Simulation summary

| Crystal | Space group | Case | Method | Result | measured |
|---|---|---|---|---|---|
| Lu2O3 | Ia-3 | - | r2SCAN | density 9.51 g/cm³; energy above competing phases -601 meV/atom; cohesive energy 7.30 eV/atom | density 9.42 g/cm³ (bcc) |
| Ca3AsN | Pnma | - | r2SCAN | volume 21 Å³ per atom | volume 21.54 Å³/atom (diffraction) |
| Cs3IO(IO3)2 | P1 | - | r²SCAN+rVV10 | density 5.04 g/cm³; energy above competing phases 87 meV/atom; cohesive energy 3.13 eV/atom | - |
| LiPaO3 | Immm | - | r2SCAN | magnetic moment 0.0 μB per atom | - |
| Hf4Pt5Sn6 | I-4 | - | PBE | magnetic moment 0.0 μB per atom | - |
| Cs2In3Br9 | P321 | - | r²SCAN+rVV10 | density 4.74 g/cm³; energy above competing phases 31 meV/atom; cohesive energy 2.92 eV/atom | - |
| Tb2SnS5 | Pbam | - | PBE | density 5.83 g/cm³; energy above competing phases 22 meV/atom | density 6.002 g/cm³ (orthorhombic, from X-ray cell) |
| Li2MgAl | F-43m | - | HSE06 | calculated band gap 0.0 eV | - |
| CsAgBr2 | P4/nmm | - | HSE06 | volume 37 Å³ per atom | CsAgBr2 (Cmcm): volume 33.86 Å³/atom (diffraction) |
| LuIr2Al | Fm-3m | - | r2SCAN | density 15.23 g/cm³; cohesive energy 6.46 eV/atom; states at Fermi level 0.06 per eV per atom | - |
| Cs3Zr2I9 | P63/mmc | - | HSE06 | calculated band gap 1.2 eV | - |
| LiYCo4 | F-43m | - | r2SCAN | largest atomic moment 1.79 μB; magnetisation 0.81 T; size of the spin polarisation at Fermi level 65 %; lead of parallel spins over the best other order 93.4 meV per magnetic atom | - |
| Rh2VGe | Fm-3m | - | r2SCAN | density 9.81 g/cm³; cohesive energy 5.30 eV/atom; states at Fermi level 0.378 per eV per atom | - |
| KRuIrSb2 | P4/nmm | - | r2SCAN | bulk modulus 40 GPa | - |
| B2O3 | Cc | - | r²SCAN+rVV10 | density 2.38 g/cm³; energy above competing phases 50 meV/atom; cohesive energy 6.76 eV/atom | B2O3 (amorphous): density 1.84 g/cm³ (glass, relative density); B2O3 (phase not stated): cohesive energy 3145.7 kJ/mol, or 6.5206 eV per atom (298.15 K, enthalpy of atomisation at 298 K) |
| Ba3WO6 | Fm-3m | - | HSE06 | magnetic moment 0.0 μB per atom | - |
| BaCr2F7 | Imma | - | PBE | formation energy -2.9 eV per atom | - |
| RbLaTi2O6 | Pmm2 | - | r2SCAN | magnetic moment 0.0 μB per atom | - |
| BaSrMn4P4 | P4/mmm | transition: Néel | PBE+U linear response, mean field | mean-field Néel temperature by linear response 963 K | - |
| NbIrAl | Cmcm | - | r2SCAN | density 11.21 g/cm³; energy above competing phases 87 meV/atom; cohesive energy 6.40 eV/atom; states at Fermi level 0.71 per eV per atom | - |
| Ba2CoF6 | I4/mmm | - | r2SCAN | density 5.49 g/cm³; cohesive energy 5.11 eV/atom | - |
| Rb2RaF4 | Pbam | - | HSE06 | calculated least direct gap 7.34 eV | - |
| tetragonal LaVO4 | - | - | PBEsol, at 300 K with vibrations | volume at 300 K with vibrations by PBEsol 15.02 Å³ per atom | LaVO4 (P21/c): volume 13.91 Å³/atom (diffraction) |
| Co7Al | Im-3m | double counting: fixed, kelvin: 600 | PBEsol+DMFT at 600 K with a fixed double counting, paramagnetic | paramagnet's gap by DMFT 0.0 eV; mass enhancement by DMFT 3.2; electronic heat capacity coefficient γ by DMFT, per formula unit 281.5 mJ/(mol K²); paramagnet's largest lasting local moment along one axis by DMFT 1.3 μB; largest instantaneous local moment along one axis by DMFT 1.75 μB | - |
| K2O | P-62m | - | r2SCAN | volume 19 Å³ per atom | K2O (Fm-3m): volume 22.22 Å³/atom (diffraction) |
| CaCuBi | P63mc | - | r2SCAN | formation energy -0.6 eV per atom | - |
| Mg2Ni3Al | R-3m | - | r2SCAN | volume 14 Å³ per atom | - |
| Y2MgCd | Fm-3m | no spin | r2SCAN | calculated band gap 0.0 eV | - |
| HfMoO4(TeO3) | P3 | - | r²SCAN+D4 | calculated excess of a free layer's least direct gap over its band gap 0.05 eV; depth of a free layer's highest filled level below the vacuum's 7.64 eV; step in the vacuum level across a free layer 3.47 eV; calculated excess of a free layer's band gap over the crystal's 0.20 eV; net moment of a free layer 0 μB per nm² | - |
| Sr5I2O12 | P1 | - | PBE | formation energy -1.8 eV per atom | Sr5I2O12 (phase not stated): formation enthalpy -950.1 kcal/mol (298 K) |
| Li5Mn3F12 | P1 | - | r²SCAN+U | volume 11 Å³ per atom | - |
| MgCd2 | P-62m | no spin | r2SCAN | formation energy 0.0 eV per atom | - |